{"formula": "Ca₂SrF₆", "sg": "#162", "case": "(0001) biaxial strain, ε∥ = +1.6%, ε⊥ = 0", "xc": "r2SCAN", "lowest optical phonon at the zone centre (negative if imaginary) [cm⁻¹]": 76.62}
{"formula": "Be2SSe", "sg": "P-4m2", "case": "at 3 GPa", "xc": "SOGGA", "lowest optical phonon at the zone centre (negative if imaginary) [cm⁻¹]": 174.6}
{"formula": "SrTiSi2O7", "sg": "Cmcm", "xc": "r2SCAN", "lowest optical phonon at the zone centre (negative if imaginary) [cm⁻¹]": 72.92, "mean electronic relative permittivity": 3.081, "long-wavelength refractive index (mean over directions)": 1.755}
{"formula": "N₂S₃O₂", "sg": "#15", "case": "at a pressure of 2 GPa", "xc": "r2SCAN+D3(BJ)", "lowest optical phonon at the zone centre (negative if imaginary) [cm⁻¹]": 42.14}
{"formula": "MgCd4O5", "sg": "I-4", "case": "-0.75% uniaxial strain along [001]", "xc": "PBEsol", "lowest optical phonon at the zone centre (negative if imaginary) [cm⁻¹]": 77.28}
{"formula": "PdBaF₆", "sg": "#225", "xc": "SevenNet-l3i5 (machine-learned potential)", "lowest optical phonon at the zone centre (negative if imaginary) [cm⁻¹]": -65.43}
{"formula": "CuScSi", "sg": "#194", "case": "-1.6% biaxial strain parallel to (0001)", "xc": "HSE06", "lowest optical phonon at the zone centre (negative if imaginary) [cm⁻¹]": -144.8}
{"formula": "antiperovskite ZnNi₃C", "case": "+1.6% biaxial strain parallel to (001)", "xc": "HSE06", "lowest optical phonon at the zone centre (negative if imaginary) [cm⁻¹]": 142.2}
{"formula": "AlCuPtZr", "sg": "#216", "xc": "SOGGA11", "lowest optical phonon at the zone centre (negative if imaginary) [cm⁻¹]": 76.39}
{"formula": "Ga₂CuAgSe₄", "sg": "#121", "xc": "PBEsol", "lowest optical phonon at the zone centre (negative if imaginary) [cm⁻¹]": 46.66}
{"formula": "B2 AlRu", "sg": "#221", "case": "shear strain of +3% between the [001] and [110] directions", "xc": "HSE06", "lowest optical phonon at the zone centre (negative if imaginary) [cm⁻¹]": 296.8}
{"formula": "Sc₆O", "sg": "#162", "case": "at a pressure of 1 GPa", "xc": "PBEsol", "lowest optical phonon at the zone centre (negative if imaginary) [cm⁻¹]": 154.4}
{"formula": "NiGeO₃", "sg": "#161", "xc": "PBEsol", "remark": "not the ground state", "lowest optical phonon at the zone centre (negative if imaginary) [cm⁻¹]": 187.2}
{"formula": "Ti4Co7Ni", "sg": "P2/m", "xc": "PBEsol", "lowest optical phonon at the zone centre (negative if imaginary) [cm⁻¹]": -48.17}
{"formula": "K₂CsSbO₄", "sg": "#121", "case": "at a pressure of 5 GPa", "xc": "PBEsol", "lowest optical phonon at the zone centre (negative if imaginary) [cm⁻¹]": 74.32, "mean electronic relative permittivity": 3.056, "long-wavelength refractive index (mean over directions)": 1.748, "birefringence (extraordinary less ordinary index)": -0.010}
{"formula": "fergusonite TaLuO₄", "sg": "#15", "case": "-1.5% uniaxial deformation along [001]", "xc": "r2SCAN", "lowest optical phonon at the zone centre (negative if imaginary) [cm⁻¹]": 103.9, "mean electronic relative permittivity": 4.408, "long-wavelength refractive index (mean over directions)": 2.099, "observed": "unstrained TaLuO4 (M'-type fergusonite, P2/a, P2/c): electronic permittivity = 4.18 (ceramic, 300 K, infrared reflectivity fit)"}